Relaxed structures from a DFT study of As on O's site in TiO2 (P42/mnm)

They can include metastable forms and reference structures, such as a clean host or a free molecule. Learned potentials proposed many of the starting structures, and made any amorphous part.

A periodic cell (AsO51Ti26, charge +7), relaxed in r2SCAN with forces of up to 0.21 eV/Å left:
78
Lattice="9.1927 0 -2.9531 0 4.5963 -8.8593 4.5963 9.1927 0" pbc="T T T"
O 8.337 5.374 -10.372
Ti 7.329 6.854 -10.395
O 10.072 8.289 -10.376
O 10.046 12.909 -10.353
O 8.193 10.017 -10.348
Ti 11.437 11.576 -10.3
O 3.171 7.591 -9.074
O 1.217 6.031 -8.978
O 5.816 6.102 -9.022
O 10.512 6.004 -8.89
Ti 9.261 9.217 -8.859
O 10.535 10.62 -8.857
O 7.743 12.29 -8.876
Ti 4.546 4.324 -8.788
O 7.824 7.743 -8.847
Ti 4.534 9.388 -8.846
O 5.877 10.658 -8.842
O 12.368 12.357 -8.823
Ti 9.151 4.541 -8.746
Ti 4.771 13.522 -8.724
O 5.401 8.31 -7.452
O 3.594 5.424 -7.449
O 8.202 5.445 -7.397
Ti 6.811 6.984 -7.407
O 10.058 8.329 -7.375
O 12.859 10.029 -7.369
O 3.59 10.091 -7.383
O 8.254 10.055 -7.398
O 0.962 3.642 -7.295
O 5.433 3.666 -7.327
Ti 2.239 6.857 -7.32
Ti 11.336 6.92 -7.347
Ti 6.925 11.389 -7.317
Ti 11.551 11.401 -7.32
Ti 4.466 4.684 -5.964
O 5.908 5.985 -5.958
O 3.14 7.765 -5.956
O 7.723 7.761 -5.951
Ti 4.476 9.168 -5.98
O 3.154 3.14 -5.85
Ti 9.107 4.628 -5.921
O 10.488 6.039 -5.901
Ti 9.138 9.243 -5.898
O 5.946 10.557 -5.871
O 7.731 3.156 -5.848
O 10.574 10.561 -5.821
Ti 2.239 2.258 -4.466
O 3.54 5.504 -4.46
Ti 6.878 6.775 -4.529
O 5.493 8.254 -4.519
Ti 6.58 2.541 -4.427
O 0.885 3.701 -4.373
O 10.1 3.715 -4.438
O 5.327 3.791 -4.385
O 8.223 5.438 -4.417
Ti 11.415 6.956 -4.421
O 10.019 8.295 -4.441
O 8.204 10.037 -4.398
O 7.851 3.077 -3.087
Ti 4.686 8.978 -3.121
Ti 4.424 4.849 -2.969
O 5.845 6.058 -2.984
O 7.721 7.689 -2.973
O 12.367 7.842 -2.974
Ti 9.029 8.975 -3.016
Ti 9.232 4.672 -2.924
O 10.514 6.055 -2.935
O 3.152 7.819 -2.944
O 1.199 1.445 -2.842
O 5.807 1.547 -2.822
O 3.158 3.004 -2.748
O 3.456 0.763 -1.495
As 1.936 2.303 -1.481
O 5.485 3.865 -1.499
O 3.544 5.506 -1.453
Ti 6.863 6.782 -1.494
O 5.424 8.32 -1.504
Ti 4.634 2.219 -1.442

A periodic cell (AsO51Ti26, charge +6, atomic moments summing to 0.7 μB), relaxed in r2SCAN with forces of up to 0.22 eV/Å left:
78
Lattice="9.1927 0 -2.9531 0 4.5963 -8.8593 4.5963 9.1927 0" pbc="T T T"
Ti 6.867 7.012 -10.382
O 10.097 8.237 -10.365
O 10.114 12.892 -10.385
O 8.263 5.528 -10.322
O 8.295 10.06 -10.314
Ti 11.455 11.352 -10.24
Ti 5.001 4.582 -8.869
As 2.252 4.707 -8.873
O 5.999 6.077 -8.867
O 10.633 6.062 -8.885
O 3.154 7.744 -8.854
O 7.805 7.815 -8.872
O 5.954 10.635 -8.871
O 7.811 12.428 -8.872
O 12.404 12.366 -8.905
Ti 9.308 4.753 -8.846
Ti 9.258 9.077 -8.844
Ti 4.594 9.222 -8.85
O 10.578 10.566 -8.8
O 1.07 3.946 -7.603
O 3.483 5.394 -7.581
O 8.305 5.514 -7.424
Ti 6.936 6.962 -7.372
O 5.511 8.331 -7.384
O 10.108 8.282 -7.357
O 3.653 10.02 -7.365
O 8.29 10.055 -7.4
Ti 6.96 11.293 -7.368
Ti 11.602 11.52 -7.398
O 5.545 3.728 -7.342
O 12.944 10.118 -7.334
Ti 11.541 6.924 -7.222
Ti 2.429 7.135 -7.205
O 3.191 3.177 -5.953
Ti 9.095 4.556 -5.953
O 7.783 3.203 -5.887
Ti 4.57 4.544 -5.853
O 5.944 6.041 -5.946
O 10.567 5.985 -5.91
O 7.798 7.798 -5.904
Ti 4.679 9.195 -5.896
Ti 9.26 9.23 -5.874
O 10.578 10.599 -5.917
O 5.94 10.656 -5.944
O 3.271 7.835 -5.803
Ti 2.262 2.311 -4.488
O 0.898 3.72 -4.463
O 3.682 5.509 -4.454
Ti 6.886 6.896 -4.519
O 8.257 0.929 -4.427
Ti 6.774 2.269 -4.412
O 5.468 3.734 -4.449
O 10.083 3.682 -4.432
O 8.269 5.488 -4.441
Ti 11.361 6.773 -4.401
O 10.059 8.286 -4.392
O 5.536 8.351 -4.395
O 8.257 10.082 -4.437
O 3.249 3.233 -3.054
O 7.756 3.215 -2.981
Ti 9.147 4.571 -3.009
O 5.935 6.052 -2.964
Ti 9.097 9.122 -3.001
Ti 4.648 9.277 -2.967
O 5.931 1.421 -2.923
O 1.43 1.479 -2.916
Ti 4.592 4.711 -2.943
O 10.53 5.951 -2.927
O 12.329 7.662 -2.939
O 3.245 7.78 -2.868
O 7.775 7.766 -2.927
Ti 13.304 9.122 -2.94
Ti 2.401 2.567 -1.638
Ti 6.953 6.691 -1.56
O 5.474 3.743 -1.49
O 3.619 5.436 -1.465
O 3.484 0.797 -1.301
O 5.664 8.539 -1.264

A periodic cell (AsO127Ti64, charge +7), relaxed in r2SCAN:
192
Lattice="-9.1927 -9.1927 0 9.1927 -9.1927 0 0 -9.1927 11.8124" pbc="T T T"
Ti 4.655 -13.525 0.034
O -3.235 -12.38 0.002
O 6.002 -12.295 0.007
O -6.015 -10.657 0.021
O 3.194 -10.578 0
Ti 0.009 -9.217 0.023
O 1.375 -7.788 -0.001
Ti 0.019 -4.533 0.015
O 1.364 -3.167 0.006
Ti -4.628 -13.736 0.057
Ti -0.005 -13.731 0.055
Ti -4.626 -9.435 0.079
O -1.377 -5.975 0.066
Ti -9.038 -9.351 0.175
Ti -2.204 -16.144 1.423
O -3.701 -14.692 1.45
O 0.94 -14.672 1.447
O -5.53 -8.337 1.445
O -0.973 -8.302 1.437
Ti 2.282 -6.877 1.438
O -3.749 -5.464 1.419
O -0.849 -17.506 1.464
O -5.511 -12.915 1.513
O -0.921 -12.916 1.48
O 3.649 -12.884 1.473
Ti -2.271 -11.512 1.473
Ti 2.279 -11.445 1.465
O -3.675 -10.092 1.505
O 0.883 -10.07 1.478
O 5.503 -10.065 1.473
O 3.703 -8.264 1.46
Ti -2.376 -6.848 1.542
O 0.893 -5.463 1.482
O -0.908 -3.651 1.477
Ti 2.329 -16.092 1.563
Ti -6.871 -11.588 1.575
Ti 6.909 -11.427 1.551
O -8.234 -10.114 1.554
O -3.189 -16.978 2.941
O 1.397 -16.977 2.921
O -1.389 -15.202 2.936
O 3.199 -15.195 2.929
O -3.21 -12.399 2.946
O 1.382 -12.378 2.94
O 5.985 -12.369 2.931
O -1.405 -10.598 2.947
O 3.192 -10.582 2.931
Ti -0.048 -9.154 2.904
Ti 4.607 -9.16 2.916
O 1.369 -7.778 2.938
O -1.448 -5.982 2.923
Ti -0.045 -4.583 2.944
Ti -4.546 -13.863 2.96
Ti 0.041 -13.797 2.988
Ti 4.575 -13.756 2.96
O -7.812 -12.395 2.989
O -5.994 -10.614 2.962
O 7.798 -10.565 2.979
Ti -4.637 -9.161 3
O -3.238 -7.773 2.953
O 3.195 -5.999 2.963
Ti -0.015 -18.367 3.072
O 3.671 -17.483 4.436
Ti -2.308 -16.063 4.373
O 0.883 -14.698 4.437
O 5.494 -14.684 4.403
O -5.499 -12.898 4.439
O -0.919 -12.9 4.418
O 3.693 -12.898 4.419
O 8.272 -12.901 4.441
Ti -2.333 -11.495 4.383
Ti 2.308 -11.474 4.381
O -3.711 -10.083 4.43
O 0.893 -10.062 4.399
O 5.482 -10.082 4.427
O -0.915 -8.263 4.399
O 3.671 -8.289 4.419
Ti 2.274 -6.895 4.363
O 0.882 -5.506 4.421
O 0.894 -19.258 4.457
O -0.912 -17.458 4.455
Ti 2.273 -16.09 4.498
O -3.696 -14.685 4.454
Ti -6.875 -11.491 4.477
Ti 6.859 -11.497 4.475
Ti -2.327 -6.879 4.486
Ti -0.025 -9.164 5.787
Ti 4.558 -9.166 5.849
O 1.382 -21.573 5.915
O -1.406 -19.791 5.909
O 3.192 -19.777 5.925
Ti 4.595 -18.377 5.935
O -3.24 -16.967 5.903
O 1.371 -16.971 5.921
O 6 -16.982 5.917
O -5.993 -15.194 5.926
O -1.446 -15.178 5.936
O 3.197 -15.193 5.895
Ti 4.637 -13.852 5.888
Ti -4.612 -13.754 5.893
Ti -0.048 -13.777 5.918
O -3.206 -12.37 5.926
O 1.38 -12.393 5.867
O 5.981 -12.398 5.912
O -1.395 -10.564 5.878
O 3.198 -10.613 5.895
O 1.398 -7.782 5.934
O -1.391 -6.011 5.922
Ti 0.031 -4.611 5.873
Ti -0.057 -18.361 5.951
Ti -6.862 -16.085 7.294
Ti -2.388 -16.054 7.315
O 3.68 -12.915 7.346
Ti 2.317 -11.59 7.282
Ti -2.279 -11.428 7.308
O 0.959 -10.111 7.298
O -0.924 -22.109 7.377
Ti -2.284 -20.703 7.394
Ti 2.267 -20.65 7.397
O -3.676 -19.282 7.354
O 0.884 -19.264 7.377
O -5.53 -17.527 7.412
O -0.975 -17.498 7.418
O 3.701 -17.459 7.395
Ti 2.276 -16.073 7.416
Ti 6.975 -16.145 7.426
O -8.255 -14.671 7.412
O -3.749 -14.659 7.437
O 0.896 -14.654 7.377
O 5.493 -14.695 7.407
O -5.543 -12.885 7.382
O -0.908 -12.844 7.38
O -3.689 -10.065 7.384
O -0.852 -8.318 7.392
Ti 0.158 -9.352 8.68
Ti -0.025 -22.933 8.804
Ti -4.642 -18.619 8.774
Ti 0.014 -18.404 8.832
O -1.373 -15.166 8.785
Ti 4.558 -13.751 8.796
Ti 0.022 -13.729 8.85
Ti -4.536 -13.528 8.819
O 1.363 -12.357 8.85
O -3.189 -12.296 8.85
O 3.176 -10.657 8.836
O -3.234 -21.573 8.855
O 1.364 -21.55 8.863
O -1.393 -19.808 8.864
O 3.191 -19.773 8.855
Ti 4.586 -18.367 8.867
O 1.373 -16.98 8.857
O 6.063 -17.017 8.912
O 3.17 -15.162 8.868
O 7.832 -15.239 8.906
O -1.376 -10.497 8.871
O -7.941 -16.914 8.976
O -3.368 -16.841 9.007
O -5.99 -15.38 9.074
O 0.932 -23.845 10.334
O -0.919 -22.116 10.335
O 3.671 -22.062 10.334
Ti -2.278 -20.707 10.334
Ti 2.262 -20.644 10.332
O -3.704 -19.29 10.334
O 0.893 -19.267 10.334
O 5.484 -19.282 10.333
O -5.673 -17.648 10.333
O -0.905 -17.505 10.333
O 3.698 -17.456 10.334
Ti -4.547 -16.178 10.346
Ti 2.287 -16.065 10.337
As -7.221 -16.032 10.332
Ti -1.887 -15.983 10.328
Ti 6.697 -15.88 10.337
O 0.842 -14.691 10.335
O 5.427 -14.632 10.335
O -3.616 -14.541 10.334
O -0.929 -12.857 10.336
O 3.647 -12.877 10.334
Ti 2.293 -11.562 10.336
Ti -2.22 -11.379 10.334
O 0.837 -10.01 10.334
O -5.987 -15.378 11.594
O 1.256 -26.105 11.691
O -3.373 -16.847 11.669
O -1.358 -24.429 11.762
O 1.365 -21.549 11.806
O -1.393 -19.807 11.806
O 7.816 -19.688 11.797
Ti 4.59 -18.372 11.793
O 6.064 -17.014 11.76
O 3.168 -15.162 11.803

A periodic cell (AsO127Ti64, charge +6, atomic moments summing to 0.7 μB), relaxed in r2SCAN with forces of up to 0.16 eV/Å left:
192
Lattice="-9.1927 -9.1927 0 9.1927 -9.1927 0 0 -9.1927 11.8124" pbc="T T T"
O -1.409 -15.176 0.003
O 3.132 -15.246 0.002
Ti -4.544 -13.835 0.003
Ti -0.012 -13.802 -0.001
Ti 4.606 -13.755 0.007
O -3.198 -12.398 0.001
O 1.395 -12.412 0.004
O 5.962 -12.409 0.001
O -5.955 -10.577 0.003
O -1.426 -10.582 0.003
O 3.204 -10.614 0
Ti -4.199 -9.257 0.002
Ti 4.594 -9.224 0.008
Ti 8.752 -9.243 0.005
As -6.918 -9.112 0
O -3.191 -7.759 0.003
O 1.387 -7.793 0.004
O 6.041 -7.838 0.004
O -1.399 -6.003 0.003
O 3.207 -5.998 0.003
Ti -0.022 -4.638 -0.001
O 1.371 -3.172 0.002
O -1.46 -1.48 0.003
O -8.119 -9.888 1.273
O -5.713 -8.399 1.284
O -0.869 -17.442 1.489
Ti -2.325 -16.048 1.479
O -3.699 -14.694 1.481
O 0.905 -14.733 1.469
O -5.498 -12.913 1.47
O -0.881 -12.908 1.479
O 3.679 -12.924 1.494
Ti -2.218 -11.541 1.493
Ti 2.293 -11.492 1.466
O -3.665 -10.097 1.529
O 0.891 -10.101 1.469
O 5.503 -10.116 1.478
O -0.918 -8.296 1.479
O 3.707 -8.3 1.468
Ti -2.276 -6.864 1.524
Ti 2.301 -6.906 1.461
O -3.703 -5.494 1.48
O 0.906 -5.487 1.485
O -0.932 -3.725 1.476
Ti -6.892 -11.714 1.561
Ti 6.873 -11.558 1.558
Ti 2.414 -15.84 1.664
O 1.441 -16.942 2.93
O -3.196 -12.407 2.949
O -6.014 -10.621 2.93
O 7.856 -10.596 2.907
Ti -0.003 -9.196 2.92
Ti 4.618 -9.197 2.919
O -3.266 -7.786 2.93
O 1.398 -7.796 2.943
O 3.21 -5.996 2.938
Ti 0.067 -18.287 3.038
O -3.188 -16.99 2.953
O -1.399 -15.183 2.954
Ti -4.577 -13.801 3.015
Ti 0.007 -13.802 3.005
Ti 4.675 -13.733 2.963
O -7.853 -12.371 2.967
O 1.394 -12.41 2.953
O 6.006 -12.377 3
O -1.39 -10.615 2.959
O 3.196 -10.602 2.951
O -1.412 -6.01 2.974
Ti -0.038 -4.64 2.951
O 3.271 -15.165 3.053
Ti -4.612 -9.277 3.06
O 0.921 -19.255 4.427
O -0.867 -17.472 4.413
O 3.679 -17.512 4.44
Ti -2.297 -16.07 4.421
O -3.691 -14.687 4.436
O 0.904 -14.703 4.439
O 5.507 -14.679 4.446
O -5.501 -12.889 4.421
O -0.901 -12.908 4.433
O 3.703 -12.883 4.435
O 8.289 -12.892 4.435
Ti -2.3 -11.552 4.422
Ti 2.294 -11.504 4.389
O -3.714 -10.108 4.425
O 0.9 -10.092 4.425
O 5.517 -10.09 4.423
O -0.918 -8.307 4.421
O 3.695 -8.302 4.42
Ti 2.32 -6.88 4.367
O 0.902 -5.497 4.417
Ti -6.884 -11.469 4.489
Ti 6.976 -11.424 4.471
Ti -2.35 -6.945 4.456
Ti 2.29 -16.118 4.568
Ti 0.003 -9.206 5.835
Ti 4.583 -9.194 5.837
O 1.393 -21.583 5.905
O -1.383 -19.772 5.932
O 3.198 -19.79 5.917
O -3.204 -17.005 5.894
O 1.392 -16.989 5.949
O 5.989 -17.003 5.923
O -5.994 -15.195 5.892
O -1.403 -15.207 5.919
O 3.203 -15.194 5.93
Ti -4.598 -13.769 5.941
Ti -0.009 -13.816 5.942
Ti 4.607 -13.752 5.878
O -3.188 -12.374 5.918
O 1.392 -12.39 5.909
O 6.006 -12.375 5.899
O -1.387 -10.58 5.889
O 3.198 -10.598 5.899
O 1.389 -7.799 5.864
O -1.402 -6.015 5.9
Ti 0 -4.615 5.87
Ti 0.006 -18.391 5.979
Ti 4.58 -18.383 5.984
Ti -6.929 -16.134 7.263
Ti 2.297 -11.48 7.317
O -0.903 -22.101 7.381
Ti -2.298 -20.731 7.411
Ti 2.276 -20.696 7.418
O -3.715 -19.303 7.394
O 0.901 -19.283 7.391
O -5.516 -17.514 7.375
O -0.918 -17.498 7.394
O 3.693 -17.494 7.399
Ti -2.361 -16.13 7.363
Ti 6.897 -16.064 7.389
O -8.291 -14.705 7.377
O -3.689 -14.68 7.373
O 0.901 -14.688 7.4
O 5.501 -14.686 7.383
O -5.491 -12.882 7.382
O -0.906 -12.891 7.382
O 3.692 -12.89 7.397
Ti -2.224 -11.424 7.355
O -3.679 -10.089 7.394
O 0.919 -10.063 7.392
O -0.87 -8.281 7.403
Ti 2.3 -16.075 7.462
Ti -0.012 -23.003 8.809
Ti -4.625 -18.472 8.756
O -5.925 -15.168 8.76
O -1.413 -15.202 8.843
Ti 4.606 -13.811 8.805
O -3.19 -12.378 8.82
Ti 0.038 -9.118 8.777
O -3.196 -21.602 8.87
O 1.391 -21.602 8.862
O -1.393 -19.808 8.858
O 3.194 -19.796 8.868
Ti -0.034 -18.392 8.894
Ti 4.594 -18.4 8.898
O -3.268 -16.978 8.889
O 1.396 -16.988 8.876
O 6.002 -16.991 8.864
O -7.753 -16.94 8.884
O 3.208 -15.189 8.88
O 7.793 -15.185 8.864
Ti -0.046 -13.824 8.866
Ti -4.54 -13.723 8.854
O 1.338 -12.37 8.85
O -1.34 -10.591 8.911
O 3.179 -10.62 8.888
Ti -6.783 -15.841 10.148
O 0.905 -23.924 10.349
O -0.882 -22.1 10.337
O 3.674 -22.119 10.324
Ti -2.247 -20.753 10.345
Ti 2.274 -20.689 10.342
O -3.665 -19.292 10.287
O 0.887 -19.294 10.348
O 5.5 -19.308 10.338
O -0.92 -17.49 10.341
O 8.325 -17.442 10.333
Ti 6.845 -16.075 10.331
Ti -2.295 -16.043 10.29
O -3.706 -14.686 10.336
O 0.903 -14.679 10.334
O 5.493 -14.695 10.336
O -0.934 -12.917 10.343
O 3.693 -12.913 10.349
Ti 2.302 -11.707 10.252
Ti -2.35 -11.565 10.281
O 3.704 -17.492 10.351
Ti 2.296 -16.106 10.364
O -5.71 -17.594 10.527
O 1.073 -9.89 10.545
Ti -0.01 -18.381 11.811

A periodic cell (AsO51Ti26, charge +7), relaxed in r2SCAN with forces of up to 0.26 eV/Å left:
78
Lattice="9.1927 0 -2.9531 0 4.5963 -8.8593 4.5963 9.1927 0" pbc="T T T"
O 8.352 5.429 -10.377
O 10.059 8.265 -10.377
Ti 7.174 6.821 -10.282
O 10.23 12.849 -10.301
O 8.256 10.098 -10.25
Ti 11.475 11.388 -10.209
O 2.217 6.645 -9.163
O 5.824 6.109 -8.998
Ti 4.715 4.494 -8.793
Ti 9.224 4.458 -8.796
O 10.563 6.005 -8.832
O 7.818 7.77 -8.824
Ti 9.243 9.152 -8.814
Ti 4.799 9.475 -8.824
O 10.592 10.553 -8.789
O 6.025 10.738 -8.836
O 12.454 12.279 -8.837
O 7.887 12.354 -8.816
Ti 4.523 13.439 -8.776
O 8.194 5.457 -7.487
O 1.007 3.739 -7.374
O 3.701 5.501 -7.405
Ti 6.799 6.981 -7.378
O 5.433 8.313 -7.421
O 3.644 10.014 -7.415
O 8.296 10.083 -7.367
O 5.541 3.692 -7.319
Ti 11.421 6.982 -7.321
O 10.097 8.315 -7.336
O 12.893 10.03 -7.312
Ti 11.52 11.428 -7.273
Ti 7.049 11.521 -7.332
Ti 2.26 6.873 -7.184
Ti 9.028 4.746 -5.997
Ti 4.556 4.69 -5.944
O 5.969 6.021 -5.93
O 10.527 5.999 -5.919
O 3.169 7.809 -5.91
O 7.762 7.786 -5.938
Ti 4.599 9.289 -5.908
O 5.993 10.619 -5.886
O 3.236 3.206 -5.841
O 7.774 3.198 -5.849
Ti 9.135 9.259 -5.849
O 10.614 10.593 -5.796
O 9.964 3.775 -4.477
Ti 6.896 6.855 -4.486
O 5.499 8.292 -4.454
O 10.143 8.27 -4.498
Ti 2.359 2.291 -4.444
Ti 6.718 2.533 -4.397
O 0.896 3.713 -4.36
O 5.487 3.839 -4.383
O 8.224 5.497 -4.423
O 3.654 5.561 -4.45
Ti 11.375 6.737 -4.394
O 8.273 10.043 -4.37
O 8.737 1.193 -4.173
O 3.33 3.186 -2.958
Ti 4.539 4.897 -2.982
O 7.87 7.705 -3.002
O 12.367 7.697 -2.955
Ti 9.328 8.9 -2.962
Ti 4.603 8.967 -3.033
O 1.376 1.398 -2.949
O 7.728 3.242 -2.907
O 10.496 6.002 -2.917
O 5.96 6.094 -2.894
O 3.217 7.74 -2.874
O 5.767 1.533 -2.838
Ti 9.068 4.707 -2.84
Ti 4.305 2.249 -1.763
O 3.713 0.565 -1.521
As 0.998 2.12 -1.467
Ti 6.996 7.025 -1.484
O 5.417 3.733 -1.395
O 3.61 5.432 -1.395
O 5.573 8.357 -1.44

A periodic cell (AsO127Ti64, charge +7), relaxed in r2SCAN:
192
Lattice="-9.1927 -9.1927 0 9.1927 -9.1927 0 0 -9.1927 11.8124" pbc="T T T"
Ti -4.602 -13.791 0.029
O -3.166 -12.426 0.017
O -1.383 -10.607 0.012
O 3.194 -10.594 0.004
O 7.767 -10.583 0.006
Ti 0.027 -9.231 0.039
Ti 4.589 -9.219 0.002
O 1.42 -7.817 0.005
O 3.201 -5.988 0.004
O -1.446 -5.936 0.02
Ti -4.429 -4.467 0.014
O 1.4 -3.197 0.026
Ti -0.073 -13.673 0.124
Ti -4.625 -9.149 0.059
Ti -0.007 -0.251 0.124
Ti -2.223 -16.103 1.444
O 0.944 -14.702 1.423
O 3.659 -12.973 1.398
O -3.8 -5.574 1.429
O -0.84 -17.5 1.455
O -3.693 -14.709 1.478
O -5.471 -12.887 1.481
O -0.899 -12.879 1.54
Ti -6.829 -11.517 1.525
Ti -2.356 -11.45 1.477
Ti 2.303 -11.503 1.485
O -8.274 -10.116 1.537
O -3.721 -10.083 1.478
O 0.906 -10.106 1.492
O 5.501 -10.112 1.475
O -0.889 -8.295 1.464
O 3.722 -8.286 1.481
O -5.515 -8.221 1.453
Ti -2.366 -6.922 1.503
Ti 2.308 -6.907 1.456
O 0.885 -5.505 1.465
O -0.899 -3.666 1.476
Ti 6.878 -11.509 1.583
Ti 2.179 -16.178 1.698
O -3.164 -17.006 2.946
Ti -4.568 -13.82 2.944
O 5.957 -12.405 2.945
O 3.228 -10.61 2.935
Ti -0.02 -9.184 2.926
Ti 4.63 -9.181 2.937
O 1.399 -7.799 2.941
O -1.429 -5.987 2.938
O 3.191 -5.988 2.948
Ti -0.037 -4.606 2.907
Ti -0.072 -18.433 3.034
O 1.366 -17.017 3.025
O -1.365 -15.208 2.954
O 3.143 -15.202 2.96
Ti 0.062 -13.795 3.029
Ti 4.515 -13.796 2.973
O -7.776 -12.404 2.952
O -3.201 -12.394 2.955
O 1.432 -12.409 2.957
O -5.992 -10.583 2.966
O -1.413 -10.581 2.953
O 7.756 -10.586 2.973
Ti -4.598 -9.203 3.024
O -3.198 -7.814 2.963
O 0.874 -19.296 4.439
O 3.708 -17.467 4.442
Ti -2.296 -16.091 4.385
O -3.695 -14.711 4.425
O 5.469 -14.714 4.4
O -0.876 -12.889 4.422
O 3.705 -12.905 4.433
O 8.274 -12.878 4.405
Ti -6.888 -11.539 4.443
Ti -2.277 -11.502 4.382
Ti 2.342 -11.433 4.426
O -3.706 -10.102 4.437
O 0.901 -10.097 4.415
O -0.893 -8.283 4.422
O 3.698 -8.274 4.422
Ti -2.307 -6.881 4.445
Ti 2.282 -6.896 4.356
O 0.882 -5.503 4.42
O -0.905 -17.484 4.46
O 0.906 -14.707 4.465
O -5.478 -12.908 4.453
Ti 6.815 -11.474 4.502
O 5.478 -10.067 4.476
Ti 2.335 -16.081 4.578
Ti -0.003 -9.166 5.831
Ti -0.021 -4.573 5.8
O 1.388 -21.581 5.915
O -1.408 -19.785 5.907
O 3.165 -19.747 5.896
Ti 0.006 -18.381 5.919
Ti 4.623 -18.366 5.949
Ti -4.631 -18.271 5.909
O -3.205 -16.96 5.925
O 1.41 -17.004 5.939
O -6.019 -15.172 5.89
O 7.784 -15.178 5.904
O -1.424 -15.149 5.911
Ti -4.573 -13.84 5.876
Ti 0.005 -13.782 5.942
Ti 4.666 -13.837 5.914
O -3.164 -12.45 5.904
O 1.418 -12.409 5.885
O 6.001 -12.414 5.919
O -1.408 -10.591 5.896
O 3.184 -10.555 5.934
O -3.178 -7.801 5.922
O 1.418 -7.818 5.896
O 3.212 -15.19 5.951
O -3.696 -19.317 7.308
Ti -7.01 -15.955 7.269
Ti -2.235 -16.039 7.349
O -5.471 -12.782 7.276
Ti 2.309 -11.604 7.334
Ti -2.306 -11.509 7.28
O 0.915 -10.145 7.336
O -0.913 -22.054 7.357
Ti -2.269 -20.66 7.407
Ti 2.277 -20.595 7.352
O 0.879 -19.28 7.404
O -0.891 -17.458 7.391
O 3.716 -17.485 7.415
Ti 6.977 -16.115 7.405
O -8.366 -14.695 7.368
O 0.889 -14.7 7.395
O 5.51 -14.699 7.408
O -0.887 -12.865 7.397
O 3.712 -12.905 7.369
O -3.699 -10.12 7.385
O -0.854 -8.319 7.395
Ti 2.302 -16.089 7.468
O -3.817 -14.767 7.534
O -5.389 -17.341 7.574
O -6.103 -14.968 8.7
Ti 0.028 -9.44 8.729
Ti -0.059 -22.849 8.776
Ti 4.593 -13.767 8.84
Ti -4.726 -13.438 8.804
O -3.215 -21.556 8.86
O 1.409 -21.606 8.852
O -1.413 -19.763 8.87
O 3.218 -19.817 8.873
Ti -4.513 -18.819 8.887
Ti -0.01 -18.373 8.862
Ti 4.604 -18.405 8.878
O -3.129 -17.055 8.877
O -7.793 -17.025 8.874
O 1.404 -16.997 8.882
O 6.06 -17.025 8.886
O -1.429 -15.15 8.884
O 3.195 -15.176 8.882
O 7.829 -15.178 8.875
Ti 0.015 -13.773 8.875
O -3.185 -12.389 8.875
O 1.397 -12.401 8.862
O -1.428 -10.573 8.859
O 3.181 -10.644 8.857
Ti -4.8 -16.167 9.124
O -5.352 -17.497 10.248
As 0.852 -25.561 10.336
O 0.92 -23.892 10.35
O -0.876 -22.085 10.333
Ti 2.242 -20.656 10.346
O 0.89 -19.293 10.326
O 3.722 -17.483 10.339
Ti 6.767 -16.012 10.333
O -3.943 -14.878 10.297
O 5.488 -14.675 10.333
O -0.889 -12.852 10.342
O 3.701 -12.884 10.35
Ti -2.267 -11.479 10.299
O 0.87 -10.111 10.336
O 3.662 -22.098 10.414
Ti -2.264 -20.728 10.373
O -3.683 -19.376 10.427
O 5.501 -19.32 10.352
O -0.856 -17.471 10.359
O 8.544 -17.266 10.375
Ti -2.115 -16.102 10.398
Ti 2.313 -16.099 10.365
O 0.884 -14.7 10.352
Ti 2.293 -11.549 10.393
O -1.381 -24.352 11.81
O 1.367 -21.568 11.81
O -6.02 -19.755 11.808
O -7.672 -16.982 11.761
O -3.16 -17.017 11.799
O 6.055 -17.014 11.793
Ti 0.026 -13.785 11.811
O -3.145 -12.42 11.806

A periodic cell (AsO51Ti26, charge +7), relaxed in HSE06 with forces of up to 0.20 eV/Å left:
78
Lattice="9.1927 0 -2.9531 0 4.5963 -8.8593 4.5963 9.1927 0" pbc="T T T"
O 8.391 5.468 -10.34
Ti 7.168 6.816 -10.277
O 10.081 8.298 -10.336
O 8.318 10.133 -10.245
Ti 11.493 11.379 -10.234
O 10.144 12.799 -10.229
O 1.549 6.03 -8.893
O 6.079 5.991 -8.855
Ti 4.834 9.363 -8.868
Ti 9.111 4.479 -8.802
Ti 4.708 4.658 -8.798
O 10.578 5.99 -8.792
O 7.801 7.83 -8.825
Ti 9.266 9.176 -8.773
O 10.646 10.547 -8.796
O 6.08 10.607 -8.847
O 12.403 12.336 -8.835
O 7.787 12.444 -8.837
Ti 4.576 13.48 -8.769
O 3.709 10.031 -7.453
O 8.303 5.515 -7.393
O 3.741 5.552 -7.373
Ti 6.842 6.997 -7.379
O 5.421 8.259 -7.418
O 12.913 10.051 -7.356
O 0.909 3.661 -7.339
O 5.488 3.707 -7.341
Ti 11.43 7.034 -7.32
O 10.07 8.334 -7.283
O 8.349 10.137 -7.334
Ti 11.511 11.439 -7.279
Ti 7.06 11.538 -7.345
Ti 2.19 6.805 -7.159
Ti 4.601 4.653 -5.952
O 3.179 3.236 -5.864
O 7.772 3.238 -5.869
Ti 9.104 4.779 -5.938
O 6.049 5.977 -5.898
O 10.61 5.968 -5.887
O 3.1 7.815 -5.914
O 7.752 7.863 -5.871
Ti 4.601 9.284 -5.934
O 6.024 10.581 -5.9
Ti 9.128 9.324 -5.788
O 10.639 10.623 -5.82
Ti 2.191 2.42 -4.46
O 3.729 5.636 -4.496
Ti 6.921 6.853 -4.495
O 5.466 8.264 -4.462
O 10.094 8.258 -4.478
Ti 6.82 2.518 -4.415
O 0.825 3.686 -4.386
O 10.038 3.677 -4.394
O 8.309 5.524 -4.399
Ti 11.422 6.775 -4.375
O 8.567 1.14 -4.35
O 5.408 3.702 -4.282
O 8.439 10.229 -4.204
O 3.134 3.393 -3.103
Ti 4.585 8.963 -3.07
Ti 4.507 4.998 -3.006
O 1.389 1.363 -2.909
O 6.08 1.385 -2.925
O 7.778 3.257 -2.896
O 10.55 6.018 -2.916
O 6.01 6.053 -2.914
O 3.194 7.76 -2.886
O 7.817 7.772 -2.946
O 12.352 7.778 -2.928
Ti 9.341 8.79 -2.904
Ti 9.094 4.694 -2.789
Ti 4.409 2.243 -2.558
O 3.89 0.875 -1.529
O 5.264 3.547 -1.494
Ti 6.96 7.013 -1.45
O 5.484 8.283 -1.46
As 0.871 2.017 -1.446
O 3.688 5.502 -1.383
